C2 Si1 Ti1 (R3m, rhombohedral), +1% uniaxial strain along [0001], other dimensions held
functional: SOGGA
strain energy: 1.285 meV/atom
axial stress under uniaxial loading (tensile positive): 3.674 GPa

Ca1 O6 Te1 Zn2 (R3, rhombohedral)
functional: RPA@r2SCAN
formation enthalpy: -1.90 eV/atom

Hg1 Pb3 S4 (P4/mmm, tetragonal)
functional: r2SCAN+SOC
near-Fermi-level density of states (DOS, window half-width ≈ 0.2 eV): 0.051 states/eV per atom

PbN3Cl (P21/m)
functional: DFT-PBEsol
formation enthalpy: -0.13 eV/atom

Mg1 P4 (P21/c, monoclinic)
functional: DFT-PBEsol
remark: without LO-TO splitting
highest-frequency Γ mode without LO–TO splitting: 479 cm^-1

In2 Rh1 (Cmc21, orthorhombic), -3% uniaxial strain along [001]
functional: MACE-MPA-0 (machine-learned potential)
strain energy: 3.494 meV/atom
axial stress under uniaxial loading (tensile positive): -1.628 GPa

Pb4 Pd3 Pt1 (Pm, monoclinic)
functional: DFT-r2SCAN
average volume per atom: 21.4 Å^3/atom

C4 Hf1 Mo3 (Cmmm, orthorhombic), on the lattice of HfTa3C4
functional: r2SCAN+D3(BJ)
near-Fermi-level density of states (DOS, window half-width ≈ 0.2 eV): 0.559 states/eV per atom

B1 Ga1 N1 P1 (Pmc21, orthorhombic)
functional: vdW-DF2
calculated lowest direct band-gap energy E_dir: 0.389 eV

Ca3Mg (Pm-3m)
functional: vdW-DF3-opt1
near-Fermi-level density of states (DOS, window half-width ≈ 0.2 eV): 1.255 states/eV per atom
average Fermi velocity: 2.902 10⁵ m/s

Ni3C (R-3c), +2% uniaxial strain along [11-20]
functional: DFT-HSE06
near-Fermi-level density of states (DOS, window half-width ≈ 0.2 eV): 0.357 states/eV per atom
strain energy: 1.576 meV/atom
axial stress under uniaxial loading (tensile positive): 2.942 GPa

Cd1 Se2 Sn1 (C2/m, monoclinic)
functional: HISS
average volume per atom: 24.8 Å^3/atom

N3 Ta2 W1 (Cm, monoclinic)
functional: DFT-HSE06
near-Fermi-level density of states (DOS, window half-width ≈ 0.2 eV): 0.287 states/eV per atom

Bi1 S1 Sb1 Se1 Te1 (Cm, monoclinic)
functional: HLE16
calculated band gap: 0.75 eV

Cd1 Pb2 S2 Se1 (P-3m1, trigonal), at 1 GPa
functional: DFT-PBEsol
average volume per atom: 24.1 Å^3/atom

Ag1 Pt7 (Fm-3m, cubic)
functional: DFT-r2SCAN
electron-phonon coupling constant λ: 0.502
electron MFP at room temperature: 5.732 nm

Cl1 H1 Pb1 Se1 (C2/m, monoclinic), +1.5% biaxial strain in the (001) plane
functional: DD-r2SCANH+SOC
calculated lowest direct band-gap energy E_dir: 2.845 eV

Cu1 Ni1 Sb2 (P-3m1, trigonal)
functional: DFT-r2SCAN
average volume per atom: 18.3 Å^3/atom
expt.: volume 18.26 Å³/atom (diffraction)

Li1 Te2 Y1 (P4/mmm, tetragonal)
functional: DFT-PBEsol
remark: without LO-TO splitting
highest-frequency Γ mode without LO–TO splitting: 206 cm^-1

Ge1 Pb1 Sn1 Te3 (Cc, monoclinic)
functional: HSEsol
calculated band gap: 0.65 eV

BaCaCu2Ag2 (P-3m1)
functional: PET-OMAD-S (machine-learned potential)
formation enthalpy: -0.09 eV/atom

ZrPd6Sb (P4/mmm)
functional: DFT-r2SCAN
average volume per atom: 16.1 Å^3/atom

Cr1 Fe4 Ni1 (F-43m, cubic)
functional: PET-OMat-S (machine-learned potential)
GH: 97.28 GPa
isotropic Young's modulus in the Voigt–Reuss–Hill (VRH) scheme: 235.0 GPa
C11: 241.1 GPa
C12: 80.55 GPa
C44: 110.6 GPa
Poisson's ratio (Hill): 0.208

Hf2 Mg2 O7 Sr1 (I4/mmm, tetragonal)
functional: AK13
directionally averaged hole effective mass (harmonic mean): 1.901 m_0

Ni2AgAl (Fmmm)
functional: DFT-HSE06
near-Fermi-level density of states (DOS, window half-width ≈ 0.4 eV): 0.265 states/eV per atom
highest Γ-point phonon frequency of the simulation cell: 289.1 cm^-1

gamma-N, at 1 GPa
functional: HSE06+D3
lattice parameter c: 5.080 Å
D_calc: 1.287 g cm⁻³
mean distance to the closest neighbouring atom: 1.101 Å
expt.: N2 (solid, Pa-3) at ambient pressure: density 1.026 g/cm³ (solid at low temperature)

Mo2 Si6 V1 (C222, orthorhombic), on the lattice of Ti2VSi6
functional: DFT-PBEsol
resistivity ρ at 300 K: 36.4 μΩ·cm

F6 Ge1 Hg1 (R-3, rhombohedral)
functional: DFT-r2SCAN
conduction-band effective mass: 0.55 m_0

GaSe (Pnnm)
functional: DFT-HSE06
calculated lowest direct band-gap energy E_dir: 2.329 eV
expt.: GaSe (ε, P-6m2): smallest direct gap 2.03 eV (single crystal, 300 K, from excitonic lineshape fit to absorption edge, E perpendicular to c, optical absorption)

K1 Li1 O1 (R3m, rhombohedral)
functional: DFT-PBEsol
remark: doubtful
directionally averaged hole effective mass (harmonic mean): 2.474 m_0

AuCu I, -1% uniaxial strain along [100]
functional: DFT-r2SCAN
lattice parameter c: 3.696 Å
D_calc: 14.92 g cm⁻³
mean distance to the closest neighbouring atom: 2.709 Å
shortest Au–neighbor distance in the first coordination shell: 2.709 Å
maximum first-shell bond length around gold: 2.823 Å
average transverse strain: 0.394 %
expt.: unstrained AuCu (tetra-auricupride, P4/mmm): density 15.03 g/cm³; unstrained AuCu (P4/mmm): a = 2.8, c = 3.67 Å (diffraction)

BeZn3Te4 (I-42m)
functional: BLYP
remark: doubtful: it includes the strain energy of another functional's geometry
formation enthalpy: -0.50 eV/atom